1. Au₆TeS₂ (space group #134): HSEsol calculated minimum direct band gap 2.98 eV, calculated E_gap with SO coupling 2.62 eV, ρ 9.40 g/cm^3, formation energy with respect to competing phases 54 meV atom⁻¹
2. Ir₂AuAgO₄ (space group #166): vdW-DF3-opt2 ρ 11.77 g/cm^3, formation energy with respect to competing phases 312 meV atom⁻¹
3. Mo₂FeFrO₈ (space group #147): r²SCAN+U volume per atom 19.0 Å3/atom
4. CaMoO3 (space group Pnma): r²SCAN+U volume per atom 12.0 Å3/atom; vs expt.: volume = 11.84 Å³/atom (diffraction)
5. CuNi2TeO6 (space group P1): r2SCAN volume per atom 10.4 Å3/atom
6. Ag₂CsPS₄ (space group #121): r²SCAN+rVV10 net spin moment 0.00 Bohr magnetons per atom
7. LiNaKP (space group #216): r2SCAN ρ 2.01 g/cm^3, formation energy with respect to competing phases 103 meV atom⁻¹, cohesive energy Ec 2.18 eV/atom
8. La2Co3O2Se4 (space group P-4m2), transition: Néel: r²SCAN fit to orders paramagnetic Curie temperature θp by total-energy mapping of magnetic orders -929 K, spin-wave bandwidth from exchange constants fitted to magnetic orderings 96 meV
9. KGaB2O5 (space group C2): HSE06 volume per atom 14.4 Å3/atom
10. Eu₂O₂Te (space group #139): r2SCAN ΔEf -2.69 eV/atom
11. AgCs₂IBr₂ (space group #62): HSEsol ΔEf -1.40 eV/atom
12. PH2F3 (space group P1): HSE06 calculated bandgap 8.23 eV
13. HfMn₂Mg₄O₈ (space group #139): r²SCAN+U net spin moment 0.00 Bohr magnetons per atom
14. Ba₂BO₆N (space group #59), compare: mixture: PBEsol against the same mixture PBEsol energy relative to the mixture of competing phases 62 meV atom⁻¹
15. AlNaS₂ (space group #166): HSE06 calculated minimum direct band gap 4.12 eV
16. LuHoS₃ (space group #155): r²SCAN+rVV10 volume per atom 25.1 Å3/atom
17. SnLu₂Te₄ (space group #227): r²SCAN+rVV10 volume per atom 36.2 Å3/atom
18. Y₃LuH₆ (space group #216): r2SCAN net spin moment 0.12 Bohr magnetons per atom
19. Zn₃RbSb₃ (space group #69): r2SCAN ρ 5.02 g/cm^3, formation energy with respect to competing phases 36 meV atom⁻¹, cohesive energy Ec 2.06 eV/atom, electronic density of states at the Fermi level N(EF) 0.21 per eV per atom
20. MoNaRb₂F₆ (space group #225), gap: HSE06, wavelength: 589, thickness: 500: r²SCAN with independent particles and HSE06's gap, at long wavelengths static refractive index in the independent-particle approximation 1.50, independent-particle birefringence Δn in the long-wavelength limit 0.000
21. USb2O6 (space group C2/m): r²SCAN+D4 net spin moment 0.00 Bohr magnetons per atom
22. TcNiO₃ (space group #148): r²SCAN+U volume per atom 10.4 Å3/atom
23. Co₃Na₂Sb₂O₇ (space group #143): r²SCAN+U ΔEf -1.45 eV/atom
24. SrAg2O4 (space group I41/a): r2SCAN ΔEf -1.11 eV/atom